{"compound": "ordered W0.5Mo0.5SSe", "space_group": "Pm", "system": "S(Se)^{0} defect (site 4 of 4), 24-atom cell", "method": "GFN1-xTB (tight binding)", "remark": "doubtful: it relaxed to a cell whose proportions differ from the given one's by over 8%", "theoretical largest energy gap near the Fermi level [eV]": 0.967, "theoretical ε(lowest unoccupied) − ε(highest occupied) [eV]": 0.967, "expt.": "W0.5Mo0.5SSe (alloy, P63/mmc): optical gap 1.74 eV (nanostructure, UV-Vis absorbance)"}
{"compound": "manganese(III) chloride", "space_group": "P3212", "method": "DFT-HSE06", "remark": "not the ground state", "theoretical band gap [eV]": 1.5}